DFT results

gadolinium aluminate perovskite [Pnma] by GGA-PBE => maximum local magnetic moment 6.80 Bohr magnetons, magnetization 0.00 T, energy advantage of parallel spin alignment over the best alternative arrangement -4 meV per magnetic atom; vs lab value: ordered moment 6.1 μB (for Gd, below 0.83 of the Néel temperature, neutron diffraction)
Pb$_{3}$FeAs$_{8}$O$_{24}$ [P$\bar{3}$1m] by r²SCAN+U+rVV10 (remark: the magnetic order is undecided) => maximum local magnetic moment 3.66 Bohr magnetons, magnetization 0.11 T, energy advantage of parallel spin alignment over the best alternative arrangement 0.0 meV per magnetic atom
Ba$_{2}$UHfO$_{6}$ [Fm$\bar{3}$m] by r²SCAN => maximum local magnetic moment 1.62 Bohr magnetons, magnetization 0.14 T, energy advantage of parallel spin alignment over the best alternative arrangement 0.0 meV per magnetic atom
AlWF6 [C2/m] by r²SCAN+U => maximum local magnetic moment 1.50 Bohr magnetons, magnetization 0.35 T
U9B2N9 [Cmmm] by r²SCAN => maximum local magnetic moment 1.56 Bohr magnetons, magnetization 0.00 T, spin polarization ratio at the Fermi energy (absolute value) 0.0 %, energy advantage of parallel spin alignment over the best alternative arrangement -7 meV per magnetic atom
LiCr2O4 [P21/c] by PBE+U => maximum local magnetic moment 2.22 Bohr magnetons, magnetization 0.85 T, spin polarization ratio at the Fermi energy (absolute value) 100 %, energy advantage of parallel spin alignment over the best alternative arrangement 43 meV per magnetic atom
MgMn$_{2}$P$_{2}$ [P$\bar{3}$m1] by r²SCAN => maximum local magnetic moment 3.77 Bohr magnetons, magnetization 0.00 T, energy advantage of parallel spin alignment over the best alternative arrangement -434 meV per magnetic atom
VRhGe [Pnma] by r²SCAN => maximum local magnetic moment 1.93 Bohr magnetons, magnetization 0.00 T, spin polarization ratio at the Fermi energy (absolute value) 0.0 %, energy advantage of parallel spin alignment over the best alternative arrangement -103 meV per magnetic atom
NaMnCl3 [I-4] by r²SCAN+U => maximum local magnetic moment 4.47 Bohr magnetons, magnetization 0.00 T, energy advantage of parallel spin alignment over the best alternative arrangement -19.8 meV per magnetic atom
RbMn2O3(OH) [P-1] by r²SCAN+U+rVV10 => maximum local magnetic moment 3.33 Bohr magnetons, magnetization 0.00 T, energy advantage of parallel spin alignment over the best alternative arrangement -34 meV per magnetic atom
MnGa$_{3}$O$_{6}$ [P$\bar{1}$] by GGA-PBE => maximum local magnetic moment 3.22 Bohr magnetons, magnetization 0.42 T, energy advantage of parallel spin alignment over the best alternative arrangement 5 meV per magnetic atom
Rb$_{2}$CaVF$_{6}$ [Fm$\bar{3}$m] by r²SCAN+U (remark: the magnetic order is undecided) => maximum local magnetic moment 2.27 Bohr magnetons, magnetization 0.22 T, energy advantage of parallel spin alignment over the best alternative arrangement 0.0 meV per magnetic atom
MnOF2 [C2/c] by r²SCAN+U => maximum local magnetic moment 3.14 Bohr magnetons, magnetization 0.79 T, spin polarization ratio at the Fermi energy (absolute value) 100 %, energy advantage of parallel spin alignment over the best alternative arrangement 27.7 meV per magnetic atom
Rb$_{2}$ZnFe$_{2}$S$_{4}$ [P4$_{2}$/nnm] by r²SCAN => maximum local magnetic moment 3.20 Bohr magnetons, magnetization 0.00 T, energy advantage of parallel spin alignment over the best alternative arrangement -79 meV per magnetic atom
Tl$_{3}$MoCl$_{5}$ [Cmme] by r²SCAN+U+rVV10 => maximum local magnetic moment 2.62 Bohr magnetons, magnetization 0.00 T, energy advantage of parallel spin alignment over the best alternative arrangement -266.3 meV per magnetic atom
GdZnSn$_{2}$ [P4/nmm] by r²SCAN => maximum local magnetic moment 7.16 Bohr magnetons, magnetization 0.00 T, spin polarization ratio at the Fermi energy (absolute value) 0.0 %, energy advantage of parallel spin alignment over the best alternative arrangement -10 meV per magnetic atom
K$_{3}$CoO$_{3}$I [P6$_{3}$/m] by r²SCAN+U+rVV10 (remark: the magnetic order is undecided) => maximum local magnetic moment 0.99 Bohr magnetons, magnetization 0.06 T, energy advantage of parallel spin alignment over the best alternative arrangement 0.0 meV per magnetic atom
HfCo$_{6}$Be$_{6}$ [C2/m] by r²SCAN => maximum local magnetic moment 1.68 Bohr magnetons, magnetization 0.74 T, spin polarization ratio at the Fermi energy (absolute value) 26 %, energy advantage of parallel spin alignment over the best alternative arrangement 41 meV per magnetic atom
Mg$_{6}$CoNi$_{2}$ [C222] by GGA-PBE => maximum local magnetic moment 1.19 Bohr magnetons, magnetization 0.00 T, spin polarization ratio at the Fermi energy (absolute value) 0.0 %, energy advantage of parallel spin alignment over the best alternative arrangement -1 meV per magnetic atom
CuVF$_{6}$ [P4/mmm] by r²SCAN+U => maximum local magnetic moment 0.79 Bohr magnetons, magnetization 0.00 T, spin polarization ratio at the Fermi energy (absolute value) 0.0 %, energy advantage of parallel spin alignment over the best alternative arrangement -61 meV per magnetic atom
Co3O(PO4)2(OH) [P1] by r²SCAN+U => maximum local magnetic moment 3.03 Bohr magnetons, magnetization 0.00 T, energy advantage of parallel spin alignment over the best alternative arrangement -68 meV per magnetic atom
Ba2Fe2O5 [Pbam] by r²SCAN+U => maximum local magnetic moment 3.73 Bohr magnetons, magnetization 0.00 T, energy advantage of parallel spin alignment over the best alternative arrangement -261 meV per magnetic atom; vs lab value: BaFeO2.5 (monoclinic vacancy-ordered perovskite, P21/c): ordered moment 3.8 μB (for Fe, 300 K, neutron powder diffraction)
HfTiF$_{6}$ [R$\bar{3}$] by r²SCAN+rVV10 => maximum local magnetic moment 1.38 Bohr magnetons, magnetization 0.20 T, energy advantage of parallel spin alignment over the best alternative arrangement 42.3 meV per magnetic atom
Rb$_{4}$CoO$_{2}$F$_{3}$ [Cmmm] by r²SCAN => maximum local magnetic moment 2.70 Bohr magnetons, magnetization 0.00 T, energy advantage of parallel spin alignment over the best alternative arrangement -3 meV per magnetic atom
wurtzite MnTe [P63mc] by r²SCAN+rVV10 => maximum local magnetic moment 4.34 Bohr magnetons, magnetization 0.00 T, energy advantage of parallel spin alignment over the best alternative arrangement -100 meV per magnetic atom; vs lab value: MnTe (hexagonal NiAs type, P63/mmc): ordered moment 4.8 μB (for Mn, neutron diffraction)
Sc$_{3}$BeC [Pm$\bar{3}$m] by r²SCAN => maximum local magnetic moment 0.23 Bohr magnetons, magnetization 0.12 T, spin polarization ratio at the Fermi energy (absolute value) 58 %, energy advantage of parallel spin alignment over the best alternative arrangement 47 meV per magnetic atom
LaGd$_{2}$FeC [Pnma] by GGA-PBE => maximum local magnetic moment 6.94 Bohr magnetons, magnetization 1.47 T, spin polarization ratio at the Fermi energy (absolute value) 25 %
TlCrICl2 [I4/m] by GGA-PBE => maximum local magnetic moment 2.92 Bohr magnetons, magnetization 0.00 T, energy advantage of parallel spin alignment over the best alternative arrangement -283 meV per magnetic atom
Li$_{3}$Ag$_{2}$FeCl$_{8}$ [C2/m] by r²SCAN+U => maximum local magnetic moment 4.04 Bohr magnetons, magnetization 0.00 T, energy advantage of parallel spin alignment over the best alternative arrangement -9 meV per magnetic atom
Fe(NH$_{3}$)(NH$_{2}$)Cl [P1] by r²SCAN+rVV10 => maximum local magnetic moment 3.22 Bohr magnetons, magnetization 0.00 T, energy advantage of parallel spin alignment over the best alternative arrangement -63.6 meV per magnetic atom
Cr$_{3}$ReB$_{2}$ [Pma2] by r²SCAN => maximum local magnetic moment 1.26 Bohr magnetons, magnetization 0.18 T, spin polarization ratio at the Fermi energy (absolute value) 2 %
GdZrNbB$_{6}$ [P6$_{3}$/mmc] by r²SCAN => maximum local magnetic moment 6.93 Bohr magnetons, magnetization 0.86 T, spin polarization ratio at the Fermi energy (absolute value) 13 %, energy advantage of parallel spin alignment over the best alternative arrangement 3 meV per magnetic atom